Computed values

Calculations on WNb₃C₂N₂ (Pm, no. 6) with DFT-r2SCAN yield a density of states within about 0.2 eV of the Fermi energy of 0.366 states/eV per atom.

Calculations on InAlPSb (Pmm2, no. 25) with DFT-PBE yield a calculated E_g^dir of 0.217 eV.

Calculations on Sn₂AsBr (Amm2, no. 38) (-1.5% uniaxial deformation along [100]) with rev-vdW-DF2 yield a longest As bond length in the first coordination shell of 2.643 angstrom and a strain averaged over the two transverse directions of 0.487 %.

With DFT-r2SCAN, we obtain for Ag₃YBr₆ (Fm-3m, no. 225) a V/N of 32.9 Å³ per atom.

With DFT (LDA), we obtain for BaLa₂TiO₆ (R32, no. 155) a V/N of 16.8 Å³ per atom.

With DFT-r2SCAN, we obtain for Ga₂AlSb₃ (Cc, no. 9) a V/N of 29.1 Å³ per atom.

With PW91, we obtain for MnCoPt₃Ni₃ (P-4m2, no. 115) (remark: doubtful: it includes the strain energy of another functional's geometry) a heat of formation of -0.15 eV per atom.

With DFT (LDA), we obtain for Ag₃Sn (P-6m2, no. 187) (under 7.5 GPa) a density of states within about 0.2 eV of the Fermi energy of 0.257 states/eV per atom and an average Fermi velocity of 12.36 10⁵ m/s.

With DFT-PBE, we obtain for tetragonal zircon BiVO4 (I41/amd) (+2.4% uniaxial strain along [110], other dimensions held) (remark: without LO-TO splitting) an ω_max(Γ) of 822 cm-1. In experiments on unstrained BiVO4 (I41/amd), the highest zone-centre phonon is 858 cm⁻¹ (Raman).

Calculations on Zn3GeO4 (R3m) (-0.5% biaxial strain in the (0001) plane) with rev-vdW-DF2 (remark: doubtful: the gap is so narrow that the bands may be inverted) yield a m_h* (harmonic average over directions) of 3.323 m₀.

With SevenNet-0+D3(BJ) (machine-learned potential), we obtain for Bi₂InGaO₆ (P-6m2, no. 187) a heat of formation of -1.51 eV per atom.

With DFT-PBE, we obtain for tetragonal LaVO4 (I41/amd) (+2% biaxial strain in the (100) plane, other dimensions held) a calculated energy band gap of 2.93 eV. In experiments on unstrained LaVO4 (monoclinic monazite, P21/c), the band gap is 3.5 eV (powder).

Calculations on WNi (P4/mmm, no. 123) (under biaxial strain of +1.6% in the (001) plane) with DFT-r2SCAN (remark: without LO-TO splitting) yield an ω_max(Γ) of 211 cm-1.

With PET-OMat-S (machine-learned potential), we obtain for RuS2 (Pa-3) (on the lattice of FeS2) (remark: without LO-TO splitting) an ω_max(Γ) of 506 cm-1.

With DFT-PBE, we obtain for SnSi₇C₈ (P3m1, no. 156) a calculated E_g^dir of 2.251 eV.

Calculations on Mg₂TiSiO₆ (R3, no. 146) with PET-MAD-S 1.6 (machine-learned potential) yield a V/N of 9.4 Å³ per atom.

Calculations on MgZn₅S₄Te₂ (P3m1, no. 156) (under biaxial strain of +3% in the (0001) plane) with PET-OMAD-S (machine-learned potential) yield a strain energy of 13.62 meV atom⁻¹ and a mean in-plane stress σ_∥ (positive = tensile) of 3.066 GPa.

With DFT-r2SCAN, we obtain for TiAl (P3m1) a heat of formation of -0.11 eV per atom. In experiments on TiAl (P4/mmm), the formation enthalpy is -75 kJ/mol, or -0.39 eV/atom.

With PET-OMat-S (machine-learned potential), we obtain for LiCu2 (P-3m1) a V/N of 12.2 Å³ per atom.

Calculations on PbAl₂HfO₆ (I-42m, no. 121) with DFT (LDA) yield a calculated energy band gap of 2.37 eV.

With SevenNet-0 (machine-learned potential), we obtain for MgCdIn4O8 (F-43m) (-1% uniaxial strain along [110]) a strain energy of 0.528 meV atom⁻¹ and a σ_uniaxial (tensile > 0) of -1.226 GPa.

With MACE-MPA-0+D3(BJ) (machine-learned potential), we obtain for rutile-type ZrO₂ a V/N of 13.1 Å³ per atom. As measured, ZrO2 (P21/c) has a volume of 11.70 Å³/atom (diffraction).

With DFT-r2SCAN, we obtain for GeSi2O6 (C222) (at 3 GPa) (remark: doubtful) a m_h* (harmonic average over directions) of 2.843 m₀.

With DFT-PBEsol, we obtain for PtPb4 (P4/nbm) (-2.25% biaxial strain in the (100) plane, other dimensions held) a nearest-neighbor distance averaged over all atoms of 2.863 angstrom, a shortest Pb–X distance (X in the first shell) of 2.863 angstrom and a longest Pb bond length in the first coordination shell of 3.721 angstrom.

Calculations on CaGaGeH (P3m1, no. 156) with DFT-PBE yield a heat of formation of -0.41 eV per atom.

With HSE06@PBE, we obtain for In2BSbAs2 (Imm2) (-1.5% biaxial strain in the (001) plane) a calculated E_g^dir of 0.790 eV.

With WC, we obtain for cubic perovskite KPbBr3 (Pm-3m) (remark: doubtful: it includes the strain energy of another functional's geometry) a heat of formation of -1.28 eV per atom.

Calculations on GeSi₁₃ (R3m, no. 160) (+2% biaxial (0001) strain at constant perpendicular cell length) with GFN1-xTB (tight binding) yield a m_h* (harmonic average over directions) of 0.310 m₀.

With DFT-PBE, we obtain for BaSrF₄ (P4/mmm, no. 123) (+2% biaxial (100) strain at constant perpendicular cell length) a min. optical phonon freq. at Γ (imag. as negative) of 90.87 cm-1, an average ε_∞ of 2.250 and a directionally averaged long-wavelength refractive index of 1.500.

With WC, we obtain for GeSc₄Te₇ (P-3m1, no. 164) a m_h* (harmonic average over directions) of 0.384 m₀.

Calculations on SnZrTi₂O₈ (Pmm2, no. 25) (under 9 GPa) with rigid-ion Morse (force field) yield a V/N of 10.9 Å³ per atom.

With MS2, we obtain for TlIn (R-3m, no. 166) a density of states within about 0.2 eV of the Fermi energy of 0.436 states/eV per atom and an average Fermi velocity of 12.67 10⁵ m/s.